Computed values

C6H28N6S6Pb2 [P-1]
functional: DD-r2SCANH
calculated smallest direct gap: 3.849 eV

Li2ZnSnS4 (lithium zinc tin sulfide) [P-42c, No. 112]
functional: r2SCAN
calculated smallest direct gap: 2.673 eV
observed: Li2ZnSnS4 (Pc): band gap 2.87 eV (powder, diffuse reflectance)

Cs2PtCl4IBr [I4mm]
functional: HSE06
calculated smallest direct gap: 2.377 eV

C3H5N9 [P-1, No. 2], -2% biaxial strain parallel to (001)
functional: rVV10
calculated smallest direct gap: 3.175 eV

C14H10N4O4 [P-1, No. 2]
functional: rVV10
calculated smallest direct gap: 2.502 eV

MgCdSSe [R3m, No. 160], uniaxial [0001] strain of +0.75%
functional: DD-r2SCANH
calculated smallest direct gap: 2.857 eV

Ba4SrTe5 (barium strontium telluride) [R-3m, No. 166]
functional: MVS
calculated smallest direct gap: 2.728 eV

InGa4PSb4 [I-4]
functional: r2SCAN
calculated smallest direct gap: 0.523 eV

C20H16Cl4Cu4N4 [P-1, No. 2]
functional: r2SCAN+D3(BJ)
calculated smallest direct gap: 1.375 eV

Y2Ga4AlBN8 [Amm2, No. 38]
functional: r2SCAN50
calculated smallest direct gap: 5.615 eV
median energy of the optical transitions: 10.83 eV

Bi3In3ZrTe8 (bismuth indium zirconium telluride) [R-3m, No. 166]
functional: HSE06
calculated smallest direct gap: 0.611 eV

Pb6Se5Te [P-3m1, No. 164]
functional: LDA
calculated smallest direct gap: 0.349 eV

SiSn [P-3m1, No. 164], ε = +2% along [11-20], all other strain components zero
functional: evGW@r2SCAN
remark: doubtful
calculated smallest direct gap: 0.626 eV

KPH [P1, No. 1], uniaxial [100] strain of -3%
functional: evGW0@r2SCAN
calculated smallest direct gap: 3.846 eV

ZrSnSSe3 [Cm], +1.6% biaxial strain in the (100) plane, other dimensions held
functional: HSE06+D3(BJ)
remark: doubtful
calculated smallest direct gap: 0.593 eV

PbCd2S3 [C2/c]
functional: HSE06
calculated smallest direct gap: 1.833 eV

Ag3TlGa2Se6 (silver thallium gallium selenide) [I-4, No. 82]
functional: HSE06
calculated smallest direct gap: 0.858 eV

C5H4N2O2 [P21/m, No. 11], uniaxial [010] strain of -1%
functional: HSE06+D3
calculated smallest direct gap: 4.416 eV
energy relative to the unstrained cell: -0.021 meV/atom
uniaxial stress, positive in tension: -0.274 GPa

Pb2Zn2S3Te [Amm2, No. 38], under 1 GPa pressure
functional: SCAN0
calculated smallest direct gap: 2.484 eV

La2S2HF [P-6m2, No. 187], at the lattice parameters of La2Se2HF
functional: rSCAN
calculated smallest direct gap: 2.800 eV

NaHCl2 [Pnnm, No. 58], ε = +4.5% along [010], all other strain components zero
functional: HSE06
calculated smallest direct gap: 6.739 eV
hole mass (harmonic mean over directions): 1.566 m_e
energy relative to the unstrained cell: 3.146 meV/atom
uniaxial stress, positive in tension: 1.040 GPa

Pb3Ge5Se2Te6 [Cm, No. 8]
functional: LAK
calculated smallest direct gap: 0.723 eV

Rb2AgBr7 (rubidium silver bromide) [I4/mmm, No. 139]
functional: evGW0@PBEsol
calculated smallest direct gap: 1.885 eV

C10H16N2O2 [P-1, No. 2], under 0.5 GPa pressure
functional: HSE06+D3(BJ)
calculated smallest direct gap: 4.201 eV

Mg2HfZrN4 (magnesium hafnium zirconium nitride) [P2/m, No. 10], +1% biaxial strain parallel to (001)
functional: r2SCANh
calculated smallest direct gap: 2.135 eV

BaPb2Sc4O9 (barium lead scandium oxide) [R-3m, No. 166]
functional: HSE06
calculated smallest direct gap: 3.443 eV

Ca2BiInS5 (calcium bismuth indium sulfide) [Cmc21, No. 36], under 4 GPa pressure
functional: HSE06
calculated smallest direct gap: 2.796 eV

Na4GaCl5 (sodium gallium chloride) [C2/m, No. 12]
functional: HSE06
calculated smallest direct gap: 4.901 eV

TlNbF8 (thallium niobium fluoride) [Amm2, No. 38]
functional: WC
calculated smallest direct gap: 2.245 eV

Ca2GaSe4 (calcium gallium selenide) [P21/c, No. 14], at the lattice parameters of Ba2GaSe4
functional: rev-vdW-DF2
calculated smallest direct gap: 1.333 eV

layered perovskite strontium orthotitanate
functional: vdW-DF-cx
calculated smallest direct gap: 2.168 eV

ruthenium(VIII) oxide [C2/c, No. 15], -3% biaxial strain in (100), no Poisson relaxation
functional: HSE06+D3(BJ)
calculated smallest direct gap: 3.480 eV